HSE predicts that a neutral O-site vacancy ($\mathrm{V_{O}}$) (site 6 of 6) in CdSnO$_2$ (cadmium tin oxide) (Pm) (supercell of 24 atoms) has a calculated widest DOS gap near the Fermi level E$_F$ of 0.830 eV and a calculated electronic gap between occupied and empty levels of 0.830 eV.
HSE gives P replacing C ($\mathrm{P_{C}}$) in BaCF (C2/m) (site fraction 1/8) a calculated widest DOS gap near the Fermi level E$_F$ of 2.363 eV, a calculated electronic gap between occupied and empty levels of 0.762 eV, a net μ$_{spin}$ per cell of 1 Bohr magnetons and a largest single-site spin moment (m$_{max}$) of 0.224 Bohr magnetons.
HSE predicts that Al substituting for V in Ba3V2O8 (R-3m) (1 in 4) has a calculated widest DOS gap near the Fermi level E$_F$ of 2.817 eV, a calculated electronic gap between occupied and empty levels of 1.852 eV, a net μ$_{spin}$ per cell of 2 Bohr magnetons and a largest single-site spin moment (m$_{max}$) of 0.670 Bohr magnetons. In the lab, undoped Ba3V2O8 (rhombohedral, R-3m) shows an optical gap of 4.0 eV (fundamental absorption boundary, optical absorption).
HSE predicts that MgPb$_2$SnS$_4$ (magnesium lead tin sulfide) (P$\bar{1}$) has a calculated widest DOS gap near the Fermi level E$_F$ of 0.863 eV and a calculated electronic gap between occupied and empty levels of 0.863 eV.
GGA-PBEsol gives W replacing Zn ($\mathrm{W_{Zn}}$) in beta-zinc molybdenum oxide (site fraction 1/4) a calculated widest DOS gap near the Fermi level E$_F$ of 0.817 eV and a calculated electronic gap between occupied and empty levels of 0.231 eV. When undoped ZnMoO4 (wolframite, P2/c) is measured, the band gap is 3.22 eV.
PBEsol+U gives I substituting for Se (site 2 of 3) in Y3CuSiSe7 (P63) (1 in 14) a calculated widest DOS gap near the Fermi level E$_F$ of 1.583 eV and a calculated electronic gap between occupied and empty levels of 0.000 eV.
HISS predicts that a neutral Zn-site vacancy ($\mathrm{V_{Zn}}$) (site 8 of 8) in ordered ZnS$_{0.125}$Se$_{0.875}$ (R3m) (supercell of 48 atoms) (remark: doubtful: the moment doesn't fit the electron count, so bands are partly filled on this k-mesh) has a calculated widest DOS gap near the Fermi level E$_F$ of 2.287 eV, a calculated electronic gap between occupied and empty levels of 0.000 eV, a net μ$_{spin}$ per cell of 1 Bohr magnetons and a largest single-site spin moment (m$_{max}$) of 0.360 Bohr magnetons.
RS-DDH gives Se replacing O ($\mathrm{Se_{O}}$) (site 1 of 5) in β-magnesium molybdate (site fraction 1/32) a calculated widest DOS gap near the Fermi level E$_F$ of 5.434 eV and a calculated electronic gap between occupied and empty levels of 5.434 eV. As measured, undoped MgMoO4 (C2/m) has a band gap of 4.97 eV (single crystal, optical absorption edge).
r²SCAN predicts that Sn replacing Sb ($\mathrm{Sn_{Sb}}$) (site 2 of 4) in ordered Sb$_2$Se$_{0.5}$Te$_{2.5}$ (R3m) (site fraction 1/16) has a calculated widest DOS gap near the Fermi level E$_F$ of 0.324 eV and a calculated electronic gap between occupied and empty levels of 0.000 eV.
HISS gives Lu replacing Nb ($\mathrm{Lu_{Nb}}$) in Ba$_3$SrNb$_2$O$_9$ (barium strontium niobium oxide) (P$\bar{3}$m1) (site fraction 1/4) (remark: doubtful) a calculated widest DOS gap near the Fermi level E$_F$ of 1.839 eV.
HSE predicts that Na$_3$PuO$_4$ (sodium plutonium oxide) (Fmmm) has a calculated widest DOS gap near the Fermi level E$_F$ of 2.466 eV, a calculated electronic gap between occupied and empty levels of 2.466 eV and a largest single-site spin moment (m$_{max}$) of 3.335 Bohr magnetons.
HISS gives Mo replacing Zn ($\mathrm{Mo_{Zn}}$) in wurtzite zinc telluride (site fraction 1/18) (remark: doubtful: a missing or small moment may come from starting with too little spin, or none) a calculated widest DOS gap near the Fermi level E$_F$ of 2.032 eV and a calculated electronic gap between occupied and empty levels of 2.032 eV. Experimentally, ZnTe (P63mc) has a band gap of 2.3 eV (nanostructure, micro-photoluminescence of single nanowires at room temperature).
r²SCAN predicts that RaHfS3 (Pm) has a calculated widest DOS gap near the Fermi level E$_F$ of 1.051 eV and a calculated electronic gap between occupied and empty levels of 1.051 eV.
HISS gives Co substituting for Hg in zinc-blende HgSe (F-43m) (12.5% Co) a calculated widest DOS gap near the Fermi level E$_F$ of 0.487 eV, a calculated electronic gap between occupied and empty levels of 0.487 eV, a net μ$_{spin}$ per cell of 3 Bohr magnetons and a largest single-site spin moment (m$_{max}$) of 2.683 Bohr magnetons. Experiment gives undoped HgSe (F-43m) a band gap of 0.0 eV (zero-gap material).
MGGAC predicts that In substituting for Ta in Ta2O5 (Pmmn) (12.5% In) has a calculated widest DOS gap near the Fermi level E$_F$ of 2.578 eV and a calculated electronic gap between occupied and empty levels of 0.000 eV. Measurements on undoped Ta2O5 (phase not stated) find a band gap of 4.2 eV (300 K).
B3LYP gives Mn replacing Mg ($\mathrm{Mn_{Mg}}$) in layered hexagonal MgMoN$_2$ (dopant: Mn, 25%) a calculated widest DOS gap near the Fermi level E$_F$ of 1.622 eV, a calculated electronic gap between occupied and empty levels of 1.622 eV, a net μ$_{spin}$ per cell of 5 Bohr magnetons and a largest single-site spin moment (m$_{max}$) of 4.315 Bohr magnetons.
r²SCAN+D4 predicts that BaMgO$_8$Si$_2$Sr$_2$ (P$\bar{3}$m1) has a calculated widest DOS gap near the Fermi level E$_F$ of 5.812 eV and a calculated electronic gap between occupied and empty levels of 5.812 eV.
r²SCAN predicts that a neutral Zn vacancy (site 2 of 3) in Zn6S2Se3Te (P-4m2) (24-atom cell) (remark: doubtful: the cell, or its vacuum, may be too small for this result) has a calculated widest DOS gap near the Fermi level E$_F$ of 0.848 eV and a calculated electronic gap between occupied and empty levels of 0.848 eV.
HISS predicts that Se replacing O ($\mathrm{Se_{O}}$) (site 2 of 2) in BeH$_2$O$_2$ (P2$_1$2$_1$2$_1$) (site fraction 1/16) (remark: doubtful: the cell isn't fully relaxed) has a calculated widest DOS gap near the Fermi level E$_F$ of 5.740 eV and a calculated electronic gap between occupied and empty levels of 5.740 eV.
HSE predicts that Pb$_4$Sn$_3$Te$_7$ (lead tin telluride) (P$\bar{1}$) has a calculated widest DOS gap near the Fermi level E$_F$ of 0.504 eV and a calculated electronic gap between occupied and empty levels of 0.504 eV.
HISS+SOC gives a neutral Se-site vacancy ($\mathrm{V_{Se}}$) (next to 1 Cd and 3 Mg) in ordered Mg$_{0.5}$Cd$_{0.5}$Se$_{0.75}$Te$_{0.25}$ (Cm) (supercell of 32 atoms) a calculated widest DOS gap near the Fermi level E$_F$ of 2.485 eV and a calculated electronic gap between occupied and empty levels of 2.485 eV.
HSE predicts that As replacing Al ($\mathrm{As_{Al}}$) in B1 aluminium nitride (site fraction 1/27) has a calculated widest DOS gap near the Fermi level E$_F$ of 4.464 eV and a calculated electronic gap between occupied and empty levels of 4.464 eV. When undoped AlN (phase not stated) is measured, the band gap is 6.2 eV (298 K, second group's measurement, ±0.1 eV, optical absorption).
HSE06+D3(BJ) predicts that a neutral In-site vacancy ($\mathrm{V_{In}}$) (next to 1 Ga and 3 S) in ordered In$_{0.5}$Ga$_{0.5}$S$_{0.5}$Se$_{0.5}$ (R3m) (supercell of 32 atoms) has a calculated widest DOS gap near the Fermi level E$_F$ of 1.230 eV, a calculated electronic gap between occupied and empty levels of 0.000 eV, a net μ$_{spin}$ per cell of 1 Bohr magnetons and a largest single-site spin moment (m$_{max}$) of 0.168 Bohr magnetons.
GGA-PBEsol gives F replacing O ($\mathrm{F_{O}}$) (site 2 of 4) in CaO$_4$Sb (P$\bar{1}$) (site fraction 1/16) (remark: doubtful) a calculated widest DOS gap near the Fermi level E$_F$ of 1.143 eV.